DFT results

At the HISS level, RbKTl2Ag4Te4 (C2/m) shows a theoretical smallest direct gap of 1.464 eV and a hole mass (harmonic mean over directions) of 0.501 m_e.

At the M06 level, wurtzite CdS (P63mc) shows a theoretical smallest direct gap of 2.669 eV. When it is measured, the band gap is 2.42 eV (hexagonal).

At the RS-DDH level, NaAlSe2 (C2) (+2.4% [010] uniaxial strain, lateral dimensions fixed) shows a theoretical smallest direct gap of 5.080 eV.

At the DFT-PBEsol level, Ga2Al2As3Sb (Cmm2) (+3% [010] uniaxial strain) shows a theoretical smallest direct gap of 0.239 eV.

According to optB88-vdW, 1T-hafnium disulfide (P-3m1) (1 GPa) has a theoretical smallest direct gap of 1.769 eV.

According to DFT-PBEsol, zircon-type lutetium orthovanadate (+1.2% [001] uniaxial strain) has a theoretical smallest direct gap of 2.884 eV. Experimentally, unstrained LuVO4 (I41/amd) has a band gap of 3.79 eV (normal-incidence reflectance maximum).

At the HSE06+D3(BJ) level, SiTe2 (silicon ditelluride) (Ibam) ((001) biaxial strain, ε = +0.75%) shows a theoretical smallest direct gap of 0.684 eV, an energy relative to the unstrained cell of 0.403 meV/atom and a mean in-plane stress, positive in tension of 0.248 GPa.

At the DFT-HSE06 level, CdAlAsSe (R3m) ((0001) plane strained biaxially by -3%, remaining dimensions unchanged) shows a theoretical smallest direct gap of 2.132 eV.